Measurements on unstrained BP (F-43m) find a volume of 11.68 Å³/atom (diffraction). With r²SCAN+rVV10, we obtain for cubic BP (-1.6% uniaxial strain along [001]) an atomic volume of 11.5 Å3/atom.

With GGA-PBEsol, we obtain for BiCePd [P63/mmc, No. 194] a DOS within ~0.2 eV of EF of 2.526 states/eV per atom, a spin polarization near EF of 95.54 % and a highest spin magnetic moment among all atomic sites of 0.896 μB.

With vdW-DF2, we obtain for In2Lu2S [R-3m, No. 166] a DOS within ~0.2 eV of EF of 0.601 states/eV per atom.

With EAM (force field), we obtain for MoTa2W2 [I4mm, No. 107] (+3% uniaxial strain along [100]) (remark: without LO-TO splitting) a highest optical phonon frequency at Γ of 200 cm⁻¹.

With MACE-MPA-0 (machine-learned potential), we obtain for C3WZr5 [P3m1, No. 156] a bulk modulus K of 119 GPa.

Calculations on Mo2Si3Ta [Amm2, No. 38] with r²SCAN yield an atomic volume of 14.7 Å3/atom.

With PET-OMAD-S (machine-learned potential), we obtain for CuIn2Pt3 [P-3m1, No. 164] a bulk modulus K of 162 GPa.

Calculations on antifluorite Mg2Ge [Fm-3m] with r²SCAN yield an atomic volume of 21.5 Å3/atom.

Calculations on AgAl2CuTe4 [I-42m, No. 121] with GAM yield an orientationally averaged effective hole mass (harmonic average) of 0.209 m_0, a VRH shear modulus G of 18.35 GPa, a VRH Young's modulus of 47.21 GPa, an elastic modulus C11 of 53.40 GPa, an elastic modulus C12 of 30.63 GPa and an elastic modulus C13 of 27.80 GPa.

With r²SCAN, we obtain for Co2FeHf3Pt6 [C2/m, No. 12] an average distance d_avg from Co to the 12 nearest atoms of 2.778 Å and an average distance d_avg from Fe to the 12 nearest atoms of 2.787 Å.

As measured, Ni3Sb (Pmmn) has a volume of 13.02 Å³/atom (diffraction). With r²SCAN, we obtain for Ni3Sb [P63/mmc] an atomic volume of 12.6 Å3/atom.

Calculations on AlInO3 [P21/m, No. 11] with GGA-PBEsol yield a Debye temperature (elastic) of 508.1 K.

With r²SCAN, we obtain for Ag4Au4S3Se [Cm, No. 8] a frequency of the highest optical mode at Γ in the computed cell of 318.4 cm⁻¹.

Calculations on CaO4Sc2 [Fd-3m, No. 227] with r²SCAN+D3(BJ) yield a lowest Γ-point phonon frequency excluding acoustic modes (imaginary reported as negative) of 157.2 cm⁻¹, a mean electronic dielectric constant ε∞ of 3.785, a polarization-averaged long-wavelength refractive index of 1.946 and a Δn (ne − no) of 0.000.

Calculations on SrZnB2O5 [C2] with GGA-PBEsol yield a bulk modulus K of 64 GPa.

Calculations on Cd4SbAsCl2 [I-4] with r²SCAN+SOC (remark: doubtful: it includes the strain energy of another functional's geometry) yield a formation energy per atom of -0.54 eV per atom.

Calculations on Ca2N2Ru [I4/mmm, No. 139] with MS-B86bl yield a calculated electronic band gap of 0.00 eV.

With MEAM (force field), we obtain for A15 V3Pt [Pm-3n] (-0.75% uniaxial strain along [110]) (remark: without LO-TO splitting) a highest optical phonon frequency at Γ of 270 cm⁻¹.

With GGA-PBEsol, we obtain for GeSi3Y2 [C2221, No. 20] an atomic volume of 19.3 Å3/atom.

With PET-OMAD-S (machine-learned potential), we obtain for BeCd4S5 [I-4m2, No. 119] a bulk modulus K of 65 GPa.

Experiment gives unstrained O3Te (R-3c) a volume of 11.35 Å³/atom (diffraction). With r²SCAN, we obtain for β-O3Te (-1.2% biaxial strain in the (0001) plane) an atomic volume of 11.3 Å3/atom.

With GGA-PBEsol, we obtain for ScSnTe [P4/nmm] an atomic volume of 24.2 Å3/atom.

With MS-PBEl, we obtain for AlAs2Ga5P4 [P3m1, No. 156] a me* of 0.25 m_0.

With PET-OMat-S (machine-learned potential), we obtain for SnV2 [I4/mmm, No. 139] (+1% biaxial strain in the (100) plane) (remark: without LO-TO splitting) a highest optical phonon frequency at Γ of 275 cm⁻¹.